Formula, Space group, System, observed, Method, Remark, Result
ordered K0.75Rb0.25NaSe, #215, -, -, PBEsol, without LO-TO splitting, highest Γ-point phonon frequency 177 cm⁻¹
Pb3CdSn2Te6, #38, -3% equibiaxial strain in (100), -, PBE, -, longest Te bond length in the first coordination shell 3.245 Å; strain perpendicular to the (100) plane 0.486 %
InAuO, Cmme, -1.5% biaxial strain in the (001) plane, -, PBE, -, longest In bond length in the first coordination shell 2.390 Å; strain perpendicular to the (001) plane 2.634 %
omega-phase titanium, -, +0.5% uniaxial strain parallel to [11-20], -, PBE, -, softest optical mode frequency at q = 0 (negative if unstable) 136.9 cm⁻¹
Al8O8TeSe3, #12, under 2.5 GPa pressure, -, PBEsol, -, average volume per atom 15.0 Å³/atom
Ca3SnTi2O9, #65, -, -, PBEsol, -, density 4.442 g/cm^3; nearest-neighbor distance averaged over all atoms 2.048 Å; cell length a 5.516 Å; b 16.59 Å; c-axis lattice parameter 3.911 Å; avg. NN distance at the Ca site (12 neighbors) 2.765 Å
rhombohedral LaAlO3, R-3c, -, "formation enthalpy = -1801.6 kJ/mol, or -3.7345 eV/atom (perovskite, 298 K)", r2SCAN, doubtful: it includes the strain energy of another functional's geometry, ΔEf -3.69 eV/atom
rock-salt ScN, Fm-3m, +3% biaxial strain in the (001) plane, unstrained ScN (Fm-3m): volume = 11.39 Å³/atom (diffraction), TPSS, -, average volume per atom 12.0 Å³/atom